[DFT (PBEsol)] BaMgBiTaO6 (F-43m, no. 216) (remark: doubtful): hole conductivity effective mass (directional harmonic mean) = 1.510 m_e
[DFT (PBEsol)] Sc2Ga3 (Immm, no. 71), +0.5% (100) biaxial strain: density of states N(E) averaged over approximately EF ± 0.2 eV = 0.739 states/eV per atom
[RPA@r2SCAN] SrAg3 (P6_3/mmc, no. 194): relative energy E_rel (reference: R-3m structure) = -27.03 meV per atom
[r2SCAN meta-GGA] Sr2LiZn2Sb3 (P6_3/mmc, no. 194), at 0.5 GPa: theoretical bandgap = 0.00 eV
[r2SCAN meta-GGA] BaPdRuGe2 (I-4m2, no. 119), same cell size and shape as CaPdRuGe2: theoretical bandgap = 0.00 eV
[r2SCAN meta-GGA] WTa (Cmm2): mass per unit volume = 17.95 g/cm^3, mean nearest-neighbour (NN) spacing = 2.758 Å, unit-cell parameter a = 3.221 Å, b-axis lattice constant = 4.618 Å, lattice parameter c = 18.15 Å, average Ta-site bond length (8 nearest neighbors) = 2.810 Å
[HSE06 hybrid DFT] Ga4Al3Sb4As3 (Imm2, no. 44) (remark: doubtful: it includes the strain energy of another functional's geometry): heat of formation = -0.33 eV per atom
[HSE06 hybrid DFT] ordered Hg0.25Zn0.75S0.25Te0.75 (R3m, no. 160): unit-cell parameter a = 4.295 Å, lattice parameter c = 42.27 Å, mass per unit volume = 5.986 g/cm^3, mean nearest-neighbour (NN) spacing = 2.572 Å
[DFT (PBEsol)] Mn3FeB3C (Pm), +1.6% biaxial strain in the (001) plane: longest B bond length in the first coordination shell = 1.784 Å, out-of-plane strain ε⊥ for the (001) orientation = -1.683 %
[EV93] In3AlP3Bi (Pm, no. 6): theoretical bandgap = 0.00 eV
[rev-vdW-DF2] PbBi2S4 (R-3m): hole conductivity effective mass (directional harmonic mean) = 0.447 m_e
[r2SCAN+D3(BJ)] C6HF2N3O6 (C2, no. 5), at 1.5 GPa: theoretical minimum direct band gap = 3.153 eV
[DFT (PBEsol)] wurtzite copper(I) hydride, +2.4% biaxial strain parallel to (0001), zero out-of-plane strain: electron effective mass m* = 0.17 m_e
[MACE-MPA-0+D3(BJ) (machine-learned potential)] Os2Sb2TeS (P-1), -2.4% uniaxial strain along [010]: average volume per atom = 20.0 Å^3/atom
[PET-MAD-S 1.6 (machine-learned potential)] TaW4MoN6 (P-6m2, no. 187): heat of formation = -0.41 eV per atom
[r2SCAN meta-GGA] ZrCrSb (Pnma): mass per unit volume = 7.352 g/cm^3, mean nearest-neighbour (NN) spacing = 2.771 Å, unit-cell parameter a = 6.960 Å, b-axis lattice constant = 4.147 Å, lattice parameter c = 8.294 Å, average Sb-site bond length (9 nearest neighbors) = 2.849 Å
[DFT (PBEsol)] La4MgIn3 (R-3m, no. 166) (remark: without LO-TO splitting): top zone-centre optical mode = 186 1/cm
[MACE-MPA-0+D3(BJ) (machine-learned potential)] C6Al2Cl10N2S4 (P-1, no. 2), at 1 GPa (remark: doubtful: it relaxed to a cell whose proportions differ from the given one's by over 8%): average volume per atom = 21.0 Å^3/atom [measured: C6Al2Cl10N2S4 (P-1) at ambient pressure: volume = 22.63 Å³/atom (293 K, diffraction)]
[r2SCAN meta-GGA] Zn2InAs2 (I4/mmm, no. 139): density of states N(E) averaged over approximately EF ± 0.2 eV = 0.316 states/eV per atom
[MACE-MPA-0 (machine-learned potential)] ZnPbSn2O6 (R3): average volume per atom = 13.1 Å^3/atom
[DFT (PBEsol)] Pt2AuCu2Pd3 (C2/m, no. 12), +2.4% uniaxial strain parallel to [010]: average volume per atom = 14.4 Å^3/atom
[PET-OMAD-S (machine-learned potential)] CuAsSe4 (C2/c) (remark: doubtful: it relaxed to a cell whose proportions differ from the given one's by over 8%): relative energy E_rel (reference: C2/m structure) = 107.8 meV per atom
[PET-OMat-S (machine-learned potential)] Ag2ZnSiTe4 (I-4, no. 82): lowest q = 0 optical phonon frequency ν_opt (minus sign if imaginary) = 26.82 1/cm
[r2SCAN meta-GGA] Ni2Ge3 (C2/c, no. 15): heat of formation = -0.10 eV per atom
[HSE06 hybrid DFT] CdSnAsP (P1, no. 1) (remark: doubtful: it includes the strain energy of another functional's geometry): heat of formation = -0.15 eV per atom
[DFT (PBEsol)] Ta2Os (P-3m1, no. 164): heat of formation = -0.17 eV per atom
[SevenNet-0 (machine-learned potential)] MoSn2 (Fddd, no. 70): lowest q = 0 optical phonon frequency ν_opt (minus sign if imaginary) = 26.71 1/cm
[HSE06 hybrid DFT] IrCo5Ag2 (Amm2), -0.5% uniaxial strain along [001]: magnetization M = 1.43 Bohr magnetons per atom
[HSE06 hybrid DFT] AgSbAs (P2_13, no. 198), at 1 GPa: density of states N(E) averaged over approximately EF ± 0.4 eV = 0.390 states/eV per atom
[HSE06 hybrid DFT] TaTi2 (Fd-3m, no. 227): magnetization M = 0.84 Bohr magnetons per atom
[r2SCAN meta-GGA] NiPdSn8 (C222, no. 21): average volume per atom = 23.5 Å^3/atom
[BEEF-vdW] IrIn2 (Fm-3m, no. 225): lowest q = 0 optical phonon frequency ν_opt (minus sign if imaginary) = 129.9 1/cm